DFT results

We ran r2SCAN0 on Y6WS12 (R-3) (-2.4% biaxial strain in the (0001) plane, other dimensions held) and found that its calculated E_gap is 2.00 eV.
We ran evGW0@r2SCAN on Ti2ZrSnS8 (P2/m, monoclinic) (at the lattice parameters of Hf2ZrSnS8) and found that its calculated lowest direct bandgap is 1.439 eV.
When La2SeO5 (Aem2) is calculated with SG4, the calculated lowest direct bandgap is 3.587 eV.
We ran rVV10 on CH3BrClF (Pnma, orthorhombic) and found that its directional harmonic mean hole mass ⟨1/mh*⟩⁻¹ is 1.625 m_e.
We ran LDA+SOC on TiPt2S2Se4 (P3m1, trigonal) and found that its density of electronic states g(E) within roughly 0.2 eV on either side of the Fermi level is 0.322 states/eV per atom.
When Y5LiIn4 (P4/mmm, tetragonal) is calculated with PET-OMat-S (machine-learned potential), the bulk modulus K is 50 GPa.
When ZrPt3Ge4 (Pm, monoclinic) is calculated with r2SCAN, the crystal density is 11.37 g/cm³, the mean NN distance is 2.546 Å, the cell parameter a is 5.792 Å, the unit-cell edge length b is 3.824 Å, the unit cell dimension c is 6.379 Å and the ∠(a, c) of the conventional cell is 90.24 °.
We ran PET-OMat-S+D3(BJ) (machine-learned potential) on Mg8SeTe7 (Pmm2, orthorhombic) and found that its volume is 32.0 A^3/atom.
When Mn6In2N (P4/mmm, tetragonal) is calculated with LDA (remark: doubtful: it includes the strain energy of another functional's geometry), the heat of formation is 0.24 eV per atom.
When Cu2CdGeS4 (Aem2, orthorhombic) is calculated with r2SCAN, the volume is 19.9 A^3/atom. Experiment gives Cu2CdGeS4 (Pmn21) a volume of 19.85 Å³/atom (diffraction).
We ran SevenNet-l3i5 (machine-learned potential) on MnCo7 (P-6m2) and found that its elastic constant C44 is 63.70 GPa, its ν_VRH is 0.203, its vL (polycrystal) is 4.824 km/s, its polycrystalline shear wave velocity is 2.946 km/s and its elastic-constant Debye temperature TD is 443.7 K.
When AuSbO2 (R-3m, rhombohedral) (at the lattice parameters of InSbO2) is calculated with r2SCAN, the density of electronic states g(E) within roughly 0.2 eV on either side of the Fermi level is 1.236 states/eV per atom and the average Fermi velocity is 2.727 10⁵ m/s.
When Mn2CoGe (F-43m, cubic) (at 4 gigapascals) is calculated with r2SCAN (remark: doubtful), the volume is 11.8 A^3/atom.
We ran HSE06 on Fe2AsI (R3m, rhombohedral) (at 6 gigapascals) (remark: doubtful) and found that its net magnetization is 0.50 Bohr magnetons per atom.
When Ta2O5 (Pbam, orthorhombic) (under uniaxial strain of +1% in the [100] direction) is calculated with PBEsol (remark: doubtful), the directional harmonic mean hole mass ⟨1/mh*⟩⁻¹ is 5.037 m_e.
When a 2D sheet of ScGeBiTe4 (biaxially strained in plane by +1.5%) is calculated with mTASK, the calculated E_gap is 1.24 eV.
We ran SevenNet-0 (machine-learned potential) on HfAgF6 (R-3, rhombohedral) and found that its elastic constant C11 is 8.95 GPa, its elastic constant C12 is 4.38 GPa, its elastic constant C13 is 7.94 GPa, its elastic constant C33 is 28.94 GPa and its elastic constant C44 is -0.12 GPa.
We ran r2SCAN on BaCdBiF (P4/nmm) and found that its heat of formation is -1.95 eV per atom.
We ran r2SCAN on YNiAl3 (Pnma, orthorhombic) (under uniaxial strain of +0.75% in the [010] direction) and found that its density of electronic states g(E) within roughly 0.4 eV on either side of the Fermi level is 0.419 states/eV per atom, its E_strain is 0.528 meV atom⁻¹ and its tension-positive uniaxial stress is 1.283 GPa.
When EuSe2 (I4/mmm) is calculated with r2SCAN, the degree of spin polarisation around EF is 88.62 %, the max. atomic spin moment ms is 6.277 μB and the total-energy difference E − E_P4/nmm is 10.13 meV atom⁻¹.
We ran PBEsol on TiNb6Au (Amm2, orthorhombic) and found that its calculated E_gap is 0.00 eV.
When CrAu5 (Cmmm, orthorhombic) is calculated with PBEsol, the d_max from Au to its first coordination shell is 2.952 Å.
When Co2OS (I-42d, tetragonal) is calculated with SCAN (remark: not the ground state; doubtful), the density of electronic states g(E) within roughly 0.2 eV on either side of the Fermi level is 1.031 states/eV per atom.
We ran PBEsol on Pt4CoAl5 (P4/mmm, tetragonal) and found that its elastic constant C13 is 193.6 GPa, its elastic constant C33 is 218.4 GPa, its elastic constant C44 is 93.52 GPa, its max. atomic spin moment ms is 0.688 μB and its ν_VRH is 0.401.
We ran PBEsol+SOC on NbCoNiAl (F-43m) and found that its net magnetization is 0.18 Bohr magnetons per atom.
When ZrSeTe (C2/m, monoclinic) is calculated with rVV10, the mean distance d_avg of the 6 nearest atoms from the Zr site is 2.831 Å.
When As4Te3S3 (Cm, monoclinic) is calculated with rev-vdW-DF2, the heat of formation is -0.10 eV per atom.
We ran SevenNet-l3i5 (machine-learned potential) on Tl2SnI6 (Fm-3m) and found that its volume is 43.8 A^3/atom.
We ran r2SCAN on Ni4AgCu (Amm2, orthorhombic) and found that its vL (polycrystal) is 5.044 km/s, its polycrystalline shear wave velocity is 2.380 km/s and its elastic-constant Debye temperature TD is 349.8 K.
We ran r2SCAN on wurtzite-derived BeSiN2 (biaxially strained by -1.5% in the (010) plane, cell otherwise fixed) and found that its directional harmonic mean hole mass ⟨1/mh*⟩⁻¹ is 0.758 m_e, its E_strain is 7.771 meV atom⁻¹ and its mean in-plane stress σ∥ (positive = tensile) is -9.668 GPa.
When YRh2P2 (P4/nmm, tetragonal) (+2% strain along [001], no Poisson relaxation) is calculated with r2SCAN, the mean NN distance is 2.518 Å, the shortest center-to-vertex distance in the P coordination polyhedron is 2.328 Å and the d_max from P to its first coordination shell is 2.455 Å.
We ran LDA on Cs2AuIrCl6 (Fm-3m, cubic) and found that its density of electronic states g(E) within roughly 0.2 eV on either side of the Fermi level is 0.867 states/eV per atom.